Computed values

Q: What does r2SCAN meta-GGA give for Cd4Hg2S5Se (Cm)?
A: The theoretical widest gap near the Fermi level is 0.794 eV and the theoretical gap between filled and empty levels is 0.794 eV.

Q: What does PBE+D3(BJ) give for Cu2AlGaS4 (P-3m1)?
A: The theoretical widest gap near the Fermi level is 0.962 eV and the theoretical gap between filled and empty levels is 0.962 eV.

Task: estimate the HSE06 hybrid DFT result for Sb substituting for Si in willemite-II Si3N4 (I-43d) (8.33% Sb).
Answer: theoretical widest gap near the Fermi level 1.874 eV, theoretical gap between filled and empty levels 0.766 eV and largest spin moment on one atom 0.182 μB
Experimentally, undoped Si3N4 (amorphous) has a band gap of 5.0 eV (stoichiometric).

Task: estimate the RPBE result for the neutral oxygen vacancy (site 5 of 6) in MgZn5O6 (No. 8) (36-atom cell).
Answer: theoretical widest gap near the Fermi level 2.045 eV and theoretical gap between filled and empty levels 2.045 eV

Q: What does r2SCAN meta-GGA give for Sn2GeSi5 (No. 35)?
A: The theoretical widest gap near the Fermi level is 0.379 eV and the theoretical gap between filled and empty levels is 0.379 eV.

Q: What does HSEsol give for phosphorus incorporated on the selenium sublattice in Al2TeSe (No. 186) (1 in 8)?
A: The theoretical widest gap near the Fermi level is 0.864 eV and the theoretical gap between filled and empty levels is 0.000 eV.

Q: What does optB88-vdW give for KNa3I4 (No. 221)?
A: The theoretical widest gap near the Fermi level is 3.691 eV and the theoretical gap between filled and empty levels is 3.691 eV.

Task: estimate the DFT (PBEsol) result for fluorine incorporated on the oxygen sublattice (site 2 of 2) in NaLiNb2O6 (No. 146) (16.7% F).
Answer: theoretical widest gap near the Fermi level 3.225 eV and theoretical gap between filled and empty levels 0.000 eV

Q: What does AM05 give for arsenic incorporated on the oxygen sublattice in SiGeN2O (No. 4) (25% As)?
A: The theoretical widest gap near the Fermi level is 1.878 eV and the theoretical gap between filled and empty levels is 0.617 eV.

Task: estimate the DFT (PBEsol) result for Zn6WTeN8 (No. 6).
Answer: theoretical widest gap near the Fermi level 1.143 eV and theoretical gap between filled and empty levels 1.143 eV

Q: What does r2SCAN meta-GGA give for bismuth incorporated on the germanium sublattice (site 3 of 3) in Ge3Si3N8 (No. 6) (1 in 6)?
A: The theoretical widest gap near the Fermi level is 0.950 eV and the theoretical gap between filled and empty levels is 0.440 eV.

Task: estimate the optB88-vdW result for W2SSe3 (No. 156).
Answer: theoretical widest gap near the Fermi level 0.928 eV and theoretical gap between filled and empty levels 0.928 eV

Task: estimate the DFT (PBE) result for Zn2SeS (No. 115).
Answer: theoretical widest gap near the Fermi level 1.481 eV and theoretical gap between filled and empty levels 1.481 eV

Task: estimate the HSE03 result for potassium hexafluorogermanate (No. 147).
Answer: theoretical widest gap near the Fermi level 8.328 eV and theoretical gap between filled and empty levels 8.328 eV

Task: estimate the HSE06@PBE result for a neutral S vacancy in Mo2SSe3 (P3m1) (24-atom cell).
Answer: theoretical widest gap near the Fermi level 0.500 eV and theoretical gap between filled and empty levels 0.500 eV

Task: estimate the DFT-LDA result for WMoSe4 (No. 187).
Answer: theoretical widest gap near the Fermi level 0.844 eV and theoretical gap between filled and empty levels 0.844 eV
In the lab, Mo0.5W0.5Se2 (monolayer, P63/mmc) shows an optical gap of 1.63 eV (monolayer, 12 K, photoluminescence).